MoSTe [Pnma], Se substituting for S, 1 in 8 by HSE06+D3(BJ) → calculated largest gap near E_F 1.051 eV, calculated E_LUMO − E_HOMO 1.051 eV
cubic ruthenium metal [No. 225], (110)-oriented surface, thickness t = 16.0 Å by r2SCAN meta-GGA → DOS near E_F (about ±0.2 eV) 1.099 states/eV per atom
chalcopyrite magnesium silicon arsenide, Mo-for-Mg substitution (Mo(Mg)), 1 in every 10 substituted by ωB97X → calculated largest gap near E_F 5.461 eV, calculated E_LUMO − E_HOMO 5.461 eV [lab value: undoped MgSiAs2 (I-42d): band gap 1.83 eV]
Y2GeO5 [C2/c], C substituting for O (site 5 of 5), 1 in 20 by DFT-LDA → total spin moment per cell 2 μ_B, maximum atom-resolved spin moment 0.756 μ_B
rhombohedral Mg2Co3Ga [No. 166], Ni-for-Co substitution (Ni(Co)), 1 in every 12 substituted by DFT (PBEsol) → a-axis lattice constant 4.867 Å, c 11.78 Å, average distance from the dopant site to its 6 nearest neighbors 2.458 Å, change in cell volume per atom -0.131 %
monoclinic AuAsTe [No. 8], (010)-oriented surface, thickness t = 10.0 Å by DFT (PBEsol) → average nearest-neighbor distance 2.580 Å, film thickness measured between the outermost atomic centers 8.698 Å, minimum interatomic distance 2.508 Å
triclinic AuCuSn3 [No. 2], neutral antisite Au on the Cu sublattice (Au(Cu)), 30-atom cell, μ_i = μ_i(pure element) by HSE06 hybrid DFT (remark: doubtful: it includes the strain energy of another functional's geometry) → formation energy -0.19 eV
orthorhombic NbVMo3 [No. 63] by r2SCAN meta-GGA → mean atomic volume 15.5 Å³ per atom
hexagonal W2Fe3Si [No. 194], (10-10)-oriented surface, thickness t = 4.1 Å by HSE06 hybrid DFT → calculated bandgap 0.00 eV
Zr2InC [R-3m], neutral B interstitial, 52-atom cell by HSE06 hybrid DFT → DOS near E_F (about ±0.4 eV) 0.256 states/eV per atom
B2 osmium monosilicide, neutral Os vacancy (V(Os)), cell size N_atoms = 32 by TPSS → DOS near E_F (about ±0.4 eV) 0.256 states/eV per atom
monoclinic Ga6AlSb7 [No. 8], neutral Ga vacancy (V(Ga)) (site 6 of 6), 42-atom cell, μ_i = μ_i(pure element) by HSE06 hybrid DFT (remark: doubtful: it includes the strain energy of another functional's geometry) → formation energy 2.80 eV
Cd5Zn2Se3Te4 [P1], neutral Zn-on-Te antisite (site 3 of 4), 28-atom cell by HSEsol → calculated largest gap near E_F 0.720 eV, calculated E_LUMO − E_HOMO 0.720 eV
rhombohedral InGa2Al4N7 [No. 160], Se-for-N substitution (Se(N)) (site 5 of 7), 1 in every 21 substituted by r2SCAN+D3(BJ)-ATM → energy of substitution 3.96 eV
tetragonal ScZrTaO6 [No. 102], neutral Ta vacancy (V(Ta)), 36-atom cell, μ_i = μ_i(pure element) by HSE06 hybrid DFT (remark: doubtful: it includes the strain energy of another functional's geometry) → formation energy 19.17 eV
tetragonal CaNi2Ga2 [No. 139], (100)-oriented surface, thickness t = 8.1 Å by HSE06 hybrid DFT (remark: doubtful: it includes the strain energy of another functional's geometry) → surface energy σ 1.14 J m⁻²
tetragonal Nb5WMo4 [No. 123], (101)-oriented surface, thickness t = 6.3 Å by r2SCAN meta-GGA (remark: doubtful) → DOS near E_F (about ±0.2 eV) 0.889 states/eV per atom
stannite CCdTS [No. 121], Fe-for-Cu substitution (Fe(Cu)), 1 in every 8 substituted by HSE06 hybrid DFT (remark: doubtful: it includes the strain energy of another functional's geometry) → energy of substitution 0.36 eV
hexagonal Y3RhIn2Al3 [No. 189], (10-10)-oriented surface, thickness t = 18.5 Å by DFT (PBEsol) (remark: doubtful) → DOS near E_F (about ±0.2 eV) 0.658 states/eV per atom
trigonal RuCu8Al3 [No. 156], neutral Al vacancy (V(Al)) (next to 5 Cu and 3 Ru), 48-atom cell, μ_i = μ_i(pure element) by rMS-RPBEl (remark: doubtful: it includes the strain energy of another functional's geometry) → formation energy 2.11 eV
orthorhombic Sc4ZrNi2Bi [No. 69], Sb-for-Bi substitution (Sb(Bi)), 1 in every 4 substituted by HSE06 hybrid DFT → DOS near E_F (about ±0.4 eV) 0.610 states/eV per atom
rhombohedral Bi3Se4 [No. 166], nanosheet, number of layers: 1 by rev-vdW-DF2 → calculated bandgap 0.00 eV
rhombohedral MgFeBi2O6 [No. 146] by LDA+U → DOS near E_F (about ±0.4 eV) 0.318 states/eV per atom, spin polarization near the Fermi level 75.35 %, maximum atom-resolved spin moment 3.710 μ_B
monoclinic Sn2GeTe2Se2 [No. 12] by HISS+SOC → DOS near E_F (about ±0.4 eV) 0.300 states/eV per atom, formation energy referenced to the C2/m phases of Sn2GeTe4 and Sn2GeSe4 23.31 meV per atom
RuSb [Pnma], (010) surface, 9.5 Å film by rev-vdW-DF2 → DOS near E_F (about ±0.4 eV) 1.016 states/eV per atom
rhombohedral Hf2Ti3Rh [No. 166], neutral antisite Ti on the Hf sublattice (Ti(Hf)), cell size N_atoms = 24 by DFT-LDA → DOS near E_F (about ±0.4 eV) 1.252 states/eV per atom
TiVO4 [C2221] by DFT (PBEsol) (remark: without LO-TO splitting) → highest phonon wavenumber at q = 0 (without LO–TO splitting) 801 cm⁻¹
ZrTiSe3Te [Pm] by r2SCAN meta-GGA → DOS near E_F (about ±0.4 eV) 0.293 states/eV per atom
GeSi3C3Sn [C2], neutral Si-on-Sn antisite, 32-atom cell by HSE06 hybrid DFT → calculated largest gap near E_F 0.898 eV, calculated E_LUMO − E_HOMO 0.898 eV
tetragonal Mo4Rh5Zn [No. 123], (101)-oriented surface, thickness t = 10.8 Å by HSE06 hybrid DFT → DOS near E_F (about ±0.2 eV) 0.517 states/eV per atom
orthorhombic La2Ni3RhGe4 [No. 21] by r2SCAN+SOC → DOS near E_F (about ±0.4 eV) 0.584 states/eV per atom
Cd3ZnS3Te [Cm] by PET-MAD-S 1.6 (machine-learned potential) → formation energy -0.74 eV atom⁻¹